Benchmark for rhombohedral LaAlO3 (R-3c)

### Lattice constant c
| source | value | notes |
|---|---|---|
| r2SCAN | 13.1 Å | calculated |
| r²SCAN+rVV10 | 13.08 Å | calculated |
| PBEsol | 13.05 Å | calculated |
| B3LYP | 13.2 Å | calculated |
| HSE06 | 13.07 Å | calculated |
| LDA | 12.95 Å | calculated |
| LAK | 13.22 Å | calculated |
| PBE | 13.19 Å | calculated |
| PBE0 | 13.07 Å | calculated |
| BLYP | 13.32 Å | calculated |
| revPBE | 13.27 Å | calculated |
| AM05 | 13.06 Å | calculated |
| MS2 | 13.07 Å | calculated |
| HSEsol | 12.98 Å | calculated |
| measured | 13.112 Å | trigonal perovskite, single crystal |
| measured | 13.129 Å | perovskite, melt-synthesized, hexagonal axes, XRD |

### C13
| source | value | notes |
|---|---|---|
| B3LYP | 95.7 GPa | calculated |
| HSE06 | 93.57 GPa | calculated |
| r2SCAN | 95.46 GPa | calculated |
| PBEsol | 96.95 GPa | calculated |
| rev-vdW-DF2 | 99.4 GPa | calculated |
| vdW-DF2 | 79.5 GPa | calculated |
| PBE | 85.16 GPa | calculated |
| revPBE+D3 | 95.6 GPa | calculated |
| vdW-DF-cx | 103 GPa | calculated |
| vdW-DF3-opt2 | 99.8 GPa | calculated |
| PBE0 | 105 GPa | calculated |
| r²SCAN0 | 111 GPa | calculated |
| HSEsol | 112 GPa | calculated |
| r²SCANh | 106 GPa | calculated |
| measured | 93 GPa | Brillouin scattering and ultrasound |

### Lattice thermal conductivity at 300 K
| source | value | notes |
|---|---|---|
| Boltzmann equation in the hybrid HSE06 | 8.96 W/(m K) | calculated |
| r2SCAN | 10.34 W/(m K) | calculated |
| PET-MAD-S 1.6 (machine-learned potential) | 10.64 W/(m K) | calculated |
| Boltzmann equation in PBEsol | 7.71 W/(m K) | calculated |
| Boltzmann equation in PET-MAD, on a structure that the potential relaxed and DFT didn't, by the Boltzmann equation in a learned potential | 11.84 W/(m K) | calculated |
| Boltzmann equation in the hybrid HSE06, by the Boltzmann equation in HSE06 | 8.95 W/(m K) | calculated |
| Boltzmann equation in r²SCAN | 9.96 W/(m K) | calculated |
| PET-OMat-S (machine-learned potential) | 6.881 W/(m K) | calculated |
| PET-OMAD-S (machine-learned potential) | 5.975 W/(m K) | calculated |
| PBEsol | 8.14 W/(m K) | calculated |
| Slack's formula on r²SCAN's elastic constants | 18.8 W/(m K) | calculated |
| measured | 11.5 W/(m K) | thermal conductivity, 295 K, dc heated bar |